Crystal	Symmetry	Case	Functional	Remark	Result	observed
TiCuPSe5	P-1	point defect Cu_Ti, Wyckoff site 2i, x = 0.23, y = 0.5, z = 0.5	r2SCAN+rVV10 with HSE06 band edges	further charges may be stable	transition level above valence band (0/-1) 0.04 eV; transition level below conduction band (0/-1) 0.89 eV; transition level above valence band (-1/-2) 0.72 eV; transition level below conduction band (-1/-2) 0.21 eV	-
PtOF2(010) surface	Pca2_1	F-terminated, with F and Pt beneath, from the bulk band edges	DFT-HSE06	-	electron affinity 8.04 eV	-
AlICl6	P2_1	-	r2SCAN+rVV10	-	volume 28.4 Å³ per atom	volume = 28.75 Å³/atom (diffraction)
HgBa2	I4/mmm	-	r2SCAN+rVV10	-	exfoliation energy 40.8 meV/Å²; exfoliation energy 238 meV/atom; layer states at Fermi level 0.72 per eV per atom; layer work function 2.96 eV; layer thickness between outermost nuclei 3.88 Å	-
Mo3Ba6O14	P3	-	r2SCAN+U	-	energy above hull 94 meV/atom; density 5.28 g/cm³	-
orthorhombic ZWP(100) surface	-	O-terminated, with O, O and P beneath, from the bulk band edges	DFT-HSE06	-	electron affinity 4.03 eV	-
InZn2PN4(120) surface	Pmn2_1	Zn-terminated, with N, In (out of InN), N (out of InN) and ZnPN2 beneath, from the bulk band edges	DFT-HSE06	-	ionization potential 5.59 eV	-
RuSr4O6(10-11) surface	R-3c	O-terminated, with 2 Sr beneath, from the bulk band edges	DFT-r2SCAN	-	electron affinity 1.34 eV	-
Al2GaN3	Cc	point defect V_N, site at 0.37 0.41 0.12, multiplicity 4, Wyckoff letter a	r2SCAN with HSE06 band edges	-	emission width at 300 K (hole capture at charge 0) 0.54 eV	-
barium selenite(10-1) surface	P2_1/m	Se-terminated, with 2 O beneath	DFT-r2SCAN	-	outer atoms move out from slab middle (Se) 0.09 Å	-
rubidium hexachloroplatinate	Fm-3m	point defect V_Pt	r2SCAN+rVV10 with HSE06 band edges	-	zero phonon line (hole capture at charge -1) 2.14 eV; relaxation energy (hole capture at charge -1) 0.95 eV; mean phonon energy (hole capture at charge -1) 11 meV; lower bound on the Huang Rhys factor (hole capture at charge -1) 86.0; classical barrier to nonradiative capture (hole capture at charge -1) 0.37 eV; emission peak if radiative (hole capture at charge -1) 1.18 eV	-
Fe5B2P(001) surface	I4/mcm	terminated by half a layer of P, with 2 Fe beneath	DFT-r2SCAN	-	outer atoms move out from slab middle (P) -0.07 Å	-
IrSrBa3O6(10-11) surface	R-3c	Ba-terminated, with O beneath, from the bulk band edges	DFT-r2SCAN	-	electron affinity 2.74 eV	-
β-Ga2O3	C2/m	Ti on Ga's site next to a vacancy of Ga	DFT-HSE06	shallow levels aren't counted	highest stable charge 1 e; lowest stable charge -2 e	-
AgCu2PS4	I-42m	(101) surface, ending in half a plane of Ag over S	DFT-r2SCAN	-	tensile surface stress averaged over directions -0.6 N/m	-
K2Mn3S4	P2/c	(100) surface, ending in half a plane of K over 2 S, from the bulk band edges	DFT-HSE06	-	ionization potential 3.06 eV	-